Simulation summary

Task: estimate the r2SCAN+rVV10 result for AsNbO<sub>4</sub> (Cmcm, No. 63).
Answer: calculated minimum direct band gap 1.664 eV

Q: What does GW (G0W0 from PBE) give for 4H-SiC ((0001) plane strained biaxially by +2.4%)?
A: The calculated minimum direct band gap is 4.203 eV.
As measured, unstrained SiC (3C, F-43m) has a smallest direct gap of 6.0 eV (298 K).

Task: estimate the PBEsol result for Ag<sub>4</sub>SrSe<sub>2</sub>I<sub>2</sub> (P4/mmm, No. 123).
Answer: calculated minimum direct band gap 0.905 eV

Task: estimate the HSEsol result for YSc2N3 (P-3m1).
Answer: calculated minimum direct band gap 1.732 eV

Q: What does HSE06 give for WCrS<sub>2</sub>Se<sub>2</sub> (P3m1, No. 156) ((0001) plane strained biaxially by -3%)?
A: The calculated minimum direct band gap is 1.267 eV.

Task: estimate the GFN1-xTB (tight binding) result for AgCuHgI<sub>4</sub> (P222, No. 16) ((100) plane strained biaxially by +1.6%).
Answer: calculated minimum direct band gap 2.868 eV

Task: estimate the LDA+U result for PbSrTi2O6 (Fm-3m).
Answer: calculated minimum direct band gap 2.200 eV

Q: What does SCAN give for InGaS<sub>3</sub> (R3c, No. 161) ((0001) biaxial strain, ε<sub>∥</sub> = +3%, ε<sub>⊥</sub> = 0)?
A: The calculated minimum direct band gap is 0.534 eV.
Measurements on unstrained InGaS3 (P61) find a band gap of 2.73 eV (imaging spectroscopic ellipsometry).

Task: estimate the LDA result for Hf3Si3N8 (P-6).
Answer: calculated minimum direct band gap 2.354 eV

Task: estimate the PBEsol result for LaLuO3 (P21/m) (-1.2% biaxial strain in the (100) plane).
Answer: calculated minimum direct band gap 4.044 eV
As measured, unstrained LaLuO3 (perovskite, Pnma) has an optical gap of 5.6 eV.

Task: estimate the RPBE result for ordered CdS<sub>0.5</sub>Se<sub>0.5</sub> (P-4m2, No. 115) ((001) plane strained biaxially by -1.5%).
Answer: calculated minimum direct band gap 0.783 eV

Q: What does revPBE give for TiO<sub>2</sub> (Fd-3m, No. 227)?
A: The calculated minimum direct band gap is 3.229 eV.
As measured, TiO2 (anatase, I41/amd) has a smallest direct gap of 3.98 eV (experiment quoted from earlier work).